First-principles data

* epsilon-FeSi (P213): LAK volume 10.9 Å³/atom
* L10 TaIr: PET-OMat-S (machine-learned potential) volume 16.1 Å³/atom; vs measured: TaIr (Pmma): volume = 15.47 Å³/atom (diffraction)
* Ga2Al2SbPAs2 (Ama2, No. 40): DFT (PBEsol) volume 23.5 Å³/atom
* Sn2AsI (R-3m, No. 166), at p = 6 GPa: PET-OMat-S (machine-learned potential) volume 27.8 Å³/atom
* Ga3AsSb2 (I-4m2, No. 119): DFT (PBE) volume 27.9 Å³/atom
* indium gallium arsenide (In4GaAs5) (Imm2, No. 44): PET-OMAD-S (machine-learned potential) volume 27.1 Å³/atom
* CdI2-type FeBr2, under uniaxial strain of +2% in the [11-20] direction: DFT-LDA volume 22.8 Å³/atom; vs measured: unstrained FeBr2 (P-3m1): volume = 25.63 Å³/atom (293 K, diffraction)
* Ta3SnO6 (P63/mcm): DFT (PBEsol) volume 14.0 Å³/atom
* magnesium cadmium zinc oxide (Mg2CdZn3O6) (P3m1, No. 156), (11-20) plane strained biaxially by +1.2%: DFT (PBEsol) volume 10.2 Å³/atom
* ZnGeO3 (C2/c, No. 15): MACE-MPA-0 (machine-learned potential) volume 12.5 Å³/atom
* zirconium hafnium oxide (Zr3HfO8) (P4/mmm, No. 123), at p = 4.5 GPa: PET-OMAD-S+D3(BJ) (machine-learned potential) volume 10.4 Å³/atom
* potassium manganese telluride (K6MnTe4) (P63mc, No. 186), AFM, alternating (0001) planes: DFT (PBEsol) volume 38.4 Å³/atom; vs measured: K6MnTe4 (P63mc): volume = 39.30 Å³/atom (diffraction)
* double perovskite Ba2ZnMoO6: DFT-LDA volume 12.7 Å³/atom
* Nb6CP5 (P2/m, No. 10), at p = 6 GPa: DFT (PBEsol) volume 14.7 Å³/atom
* Sr2ZrSnO6 (P4/mmm): PW91 volume 14.3 Å³/atom
* AlInSe2Te (R3m, No. 160): PBE+D3(BJ) volume 24.6 Å³/atom
* NiPS3 (C2/m, No. 12), under uniaxial strain of +1% in the [100] direction: PBE+D3(BJ) volume 17.7 Å³/atom
* Si2GeSn (R3m, No. 160), under uniaxial strain of -1% in the [0001] direction: PET-MAD-S 1.6 (machine-learned potential) volume 24.0 Å³/atom
* L10 MnGa (P4/mmm, No. 123): DFT (PBE) volume 13.5 Å³/atom
* Ge5S4Se (Immm, No. 71): DFT-LDA volume 19.0 Å³/atom
* InGaAsSb (R3m, No. 160): DFT (PBE) volume 29.8 Å³/atom
* c-BN, under uniaxial strain of -1.2% in the [110] direction: r2SCAN meta-GGA volume 5.8 Å³/atom; vs measured: unstrained BN (F-43m): volume = 5.91 Å³/atom (diffraction)
* potassium niobium oxide (K3NbO8) (I-42m, No. 121), (110) plane strained biaxially by -1%: PET-OMAD-S (machine-learned potential) volume 14.8 Å³/atom
* B2NP (R3m, No. 160): DFT (PBEsol) volume 8.7 Å³/atom
* Nb4CN3 (Imm2), +3.6% uniaxial strain along [010]: DFT (PBEsol) volume 11.0 Å³/atom
* Sn4Ge5C (R3m, No. 160): GFN1-xTB (tight binding) volume 25.3 Å³/atom
* PtNi3GeSi3 (Pm, No. 6), under uniaxial strain of +2.4% in the [010] direction: MACE-MPA-0 (machine-learned potential) volume 13.4 Å³/atom
* rock salt LaSb, (001) plane strained biaxially by +1%: DFT (PBEsol) volume 34.9 Å³/atom; vs measured: unstrained LaSb (Fm-3m): volume = 33.93 Å³/atom (diffraction)
* cristobalite-type BPO4 (I-4), -1.5% uniaxial strain along [110]: DFT (PBE) volume 10.9 Å³/atom; vs measured: unstrained BPO4 (I-4): volume = 10.38 Å³/atom (diffraction)
* In2NAs (R3m, No. 160): DFT (PBEsol) volume 21.2 Å³/atom
* Zr3Nb3C2N4 (P4mm, No. 99), (001) plane strained biaxially by +3%: PET-MAD-S 1.6 (machine-learned potential) volume 12.3 Å³/atom
* intermetallic TiNbRu2 (Fm-3m, No. 225): DFT (PBE) volume 15.3 Å³/atom